First-principles data

Compound	Symmetry	Case	Method	Remark	Volume [Å³/atom]	measured
NaAlSe2	C2	-	LDA	-	34.6	NaAlSe2 (C2/c): volume 24.88 Å³/atom (diffraction)
Sr3As2	P-3m1, #164	-	PET-MAD-S 1.6 (machine-learned potential)	doubtful: it relaxed to a cell whose proportions differ from the given one's by over 8%	33.7	-
CdGa2O4	P-42m, #111	biaxially strained by +2.4% in the (001) plane	r²SCAN	-	14.4	-
ordered Zn0.75Cd0.25Sn2	Pm-3m, #221	-	r²SCAN	-	25.8	-
ZrSiO4	I-4m2	-	HSE	-	23.2	ZrSiO4 (I41/amd): volume 10.86 Å³/atom (diffraction)
Ca2PdSe	R-3m, #166	-	PET-OMat-S (machine-learned potential)	-	26.3	-
cubic CsCdCl3	-	-	LDA	-	26.6	volume 28.12 Å³/atom (diffraction)
fluorite-type SrCl2	Fm-3m	-4.5% biaxial strain in the (001) plane	optB88-vdW	-	26.7	unstrained SrCl2 (Fm-3m): volume 28.30 Å³/atom (diffraction)
Cu2ZnSiS2Te2	Fmm2	-	PET-MAD-S 1.6+D3(BJ) (machine-learned potential)	-	21.6	-
HP-Bi2O3	P31c	+1.6% biaxial strain in the (10-10) plane	HSE	-	16.8	unstrained Bi2O3 (P-421c): volume 16.91 Å³/atom (diffraction)
ScPd	Pm-3m	-	WC	-	17.4	volume 17.69 Å³/atom (diffraction)
Hf2TiGeO8	Cmm2, #35	-	r²SCAN	-	11.2	-
Ba2HfTiRh2Sb4	C222	-	mBEEF	-	26.4	-
ZnSeSC2O6F6	R3, #146	-	HSE06+D3(BJ)	-	13.7	-
VPt5	Cmmm, #65	-	PET-OMat-S (machine-learned potential)	-	15.2	-
TiSiO4	I-4, #82	-	mBEEF	-	20.2	-
ScHfS	P4/nmm	-	SOGGA11	-	20.5	-
ordered Rb2S0.5Se0.5	P4/mmm, #123	biaxially strained by +1% in the (001) plane	r²SCAN	-	41.7	-
ordered Mg0.25Cd0.25Zn0.5Te0.25S0.75	Cm, #8	-	r²SCAN	-	23.9	-
Ni3Pb	Pm-3m, #221	-	GGA-PBEsol	-	13.2	-
AuIn2	Fm-3m	-	rSCAN	-	23.6	volume 22.91 Å³/atom (diffraction)
Al3NP2	Imm2, #44	at 20 GPa	r²SCAN	-	14.4	-
Ni2AuCd	P4/mmm, #123	uniaxial strain ∥ [100]: -0.5%	HSEsol+SOC	-	13.7	-
NaLiS	P4_2/mmc, #131	-	PET-MAD-S 1.6 (machine-learned potential)	-	19.6	-